Calculated properties

- Hf3NbCN3 [Pmmm]: HSEsol volume per atom 11.3 Å3/atom
- BaAg<sub>2</sub>SnS<sub>2</sub>Te<sub>2</sub> [C2]: HISS+SOC volume per atom 30.1 Å3/atom
- Li<sub>3</sub>MoO<sub>3</sub>F<sub>3</sub> [R3], -2% biaxial strain in the (0001) plane: PET-MAD-S 1.6+D3(BJ) (machine-learned potential) volume per atom 9.7 Å3/atom
- SnPbGe<sub>3</sub>Si<sub>3</sub> [Pm], -2% biaxial strain in the (001) plane: HSE06 volume per atom 24.1 Å3/atom
- ZnSnSe<sub>3</sub> [R-3]: LDA volume per atom 23.4 Å3/atom
- Ni<sub>2</sub>In [Fd-3m]: r2SCAN volume per atom 13.6 Å3/atom; vs lab value: Ni2In (P63/mmc): volume = 13.56 Å³/atom (diffraction)
- Mg<sub>5</sub>HgO<sub>6</sub> [P2/m]: PET-OMat-S (machine-learned potential) volume per atom 10.6 Å3/atom
- BaPdTe [F-43m]: rVV10 volume per atom 31.4 Å3/atom
- TaNb<sub>2</sub> [Cmcm]: PET-MAD-S 1.6 (machine-learned potential) volume per atom 18.2 Å3/atom
- VCu [Cmmm]: PET-OMAD-S (machine-learned potential) volume per atom 12.3 Å3/atom
- 2H-WSe2 [P63/mmc]: r²SCAN+rVV10 volume per atom 20.7 Å3/atom; vs lab value: volume = 20.15 Å³/atom (diffraction)
- Li<sub>2</sub>PdAl [F-43m]: rev-vdW-DF2 volume per atom 14.1 Å3/atom; vs lab value: volume = 13.72 Å³/atom (diffraction)
- Ga<sub>2</sub>Al<sub>2</sub>PSb<sub>3</sub> [Cm]: r2SCAN volume per atom 26.7 Å3/atom
- AgZn<sub>2</sub>GaS<sub>4</sub> [I-42m]: r2SCAN volume per atom 20.5 Å3/atom
- GeP [P-3m1]: rev-vdW-DF2 volume per atom 20.4 Å3/atom; vs lab value: GeP (C2/m): volume = 20.75 Å³/atom (90 K, diffraction)
- Cu<sub>3</sub>Sc [I4/mmm]: HSE06 volume per atom 14.4 Å3/atom
- MgZn<sub>2</sub>S<sub>3</sub> [I-4m2], at 3 GPa: PBEsol volume per atom 19.5 Å3/atom
- LaAgAu<sub>3</sub> [Imm2]: PBEsol volume per atom 20.9 Å3/atom
- Sc4Nb3Se [Cmmm]: OFR2 volume per atom 20.7 Å3/atom
- Pt<sub>2</sub>CdZn [P4/mmm]: r2SCAN volume per atom 15.5 Å3/atom; vs lab value: volume = 15.22 Å³/atom (diffraction)
- SrTlB<sub>2</sub>O<sub>6</sub> [R-3]: r2SCAN volume per atom 13.0 Å3/atom
- AgIn<sub>5</sub>Te<sub>8</sub> [P-42m]: PBEsol volume per atom 34.2 Å3/atom
- Ta<sub>2</sub>Ru [P-3m1]: r2SCAN volume per atom 16.3 Å3/atom
- CoAl<sub>4</sub> [R-3m]: PET-OMat-S (machine-learned potential) volume per atom 14.7 Å3/atom